DFT results

AgCO2 [P21/c, monoclinic] by r2SCAN+rVV10 → density 5.42 g/cm³, energy above competing phases 174 meV/atom, cohesive energy 4.99 eV/atom
BeBa3O4(0001) surface [R-3c, rhombohedral] by r2SCAN → ionization energy 3.3 eV
PdSe [P63/mmc, hexagonal] by r2SCAN → volume 18 Å³ per atom; vs experiment: PdSe (P42/mbc): volume 19.50 Å³/atom (153 K, diffraction)
CaSn2O5 [Cmcm], (100) surface by r2SCAN → surface energy 0.8 J/m²
Sr2ThSi4O12 [P4/nbm] by r2SCAN → shear modulus 61 GPa, Young's modulus 157 GPa
ZnGeN2 [I-42d] by the study of doping limits (r2SCAN, against HSE06's band edges) → p-type doping limit above the valence-band top 1.17 eV, n-type doping limit below the conduction-band bottom -0.21 eV
Pa2C [P-3m1], (01-13) surface by r2SCAN → work function 2.8 eV
Ta2LiN3 [P3112, trigonal] by PBEsol → shear modulus 184 GPa, Young's modulus 452 GPa
Zr2TlAsS2 [P-3m1, trigonal] by r2SCAN → density 6.32 g/cm³, energy above competing phases 53 meV/atom, cohesive energy 5.01 eV/atom, states at Fermi level 0.48 per eV per atom
Mg2LaP2 [P-3m1, trigonal] by r2SCAN → magnetic moment 0.0 μB per atom
Al2CoO4 spinel, double counting: following, kelvin: 600 by r2SCAN+DMFT at 600 K → magnetic ions' share of the states at the poorer edge of the gap by DMFT, taken as 0 if there is no gap or a wide band sets it 76 %
SnBeCuLiS4 [I-4, tetragonal] by HSE06 → calculated least direct gap 2.63 eV, density 3.57 g/cm³, energy above competing phases 1 meV/atom
Y2O2Se [P-3m1, trigonal] by evGW0 → calculated band gap 4.1 eV
InTaRu2 [Fm-3m, cubic] by HSE06 → calculated band gap 0.4 eV
Al2Te3O9 [P63/m, hexagonal] by r2SCAN → shear modulus 26 GPa, Young's modulus 68 GPa
Ca3Zn2As2Se2 [R-3m] by r2SCAN+rVV10 → bulk modulus 61 GPa